DFT results

According to DFT-PBEsol, CCdS3 (R-3c, no. 167) has a formation energy per atom of 0.01 eV/atom. As measured, Mg2Sn (Fm-3m) at ambient pressure has a Debye temperature of 340 K (from elastic constants, from measured elastic constants). According to DFT-PBEsol, antifluorite Mg2Sn (Fm-3m, no. 225) (pressurized to 1 GPa) has a Poisson's ratio (Voigt–Reuss–Hill average) of 0.243, a speed of sound (longitudinal, polycrystalline) of 4.873 km/s, a speed of sound (shear waves, polycrystal) of 2.838 km/s and a Debye temperature from elastic constants of 320.6 K. In the lab, Li3P (P63/mmc) shows a volume of 14.63 Å³/atom (167 K, diffraction). According to DFT-PBEsol, hexagonal Li3P (P63/mmc, no. 194) has a cell volume per atom of 14.3 Å^3/atom. According to DFT-r2SCAN, rock-salt YSe (Fm-3m) (+2% biaxial strain in the (001) plane) has a DOS near EF (about ±0.2 eV) of 0.506 states/eV per atom, an average electron speed at the Fermi level of 8.261 10⁵ m/s, an orientationally averaged unscreened plasma frequency of 6.273 eV, an unscreened plasma energy in the basal plane of 6.207 eV, a ħω_p,c of 6.404 eV and a ρ0λ averaged over transport directions of 10.96 10⁻¹⁶ Ω m². According to HSE06@PBE, antifluorite Na2Se (pressurized to 2 GPa) has a calculated minimum direct band gap of 3.184 eV. According to DFT-PBE, AgCo2Ta (P4/mmm, no. 123) (remark: doubtful) has a DOS near EF (about ±0.2 eV) of 0.156 states/eV per atom. According to DFT-PBEsol, C2Sc (P6/mmm, no. 191) has a cell volume per atom of 8.2 Å^3/atom. Measurements on BP (F-43m) find a smallest direct gap of 4.25 eV (film, photo- and electroreflectance). At the DFT-PBEsol level, zinc-blende BP (F-43m, no. 216) shows a calculated minimum direct band gap of 3.374 eV.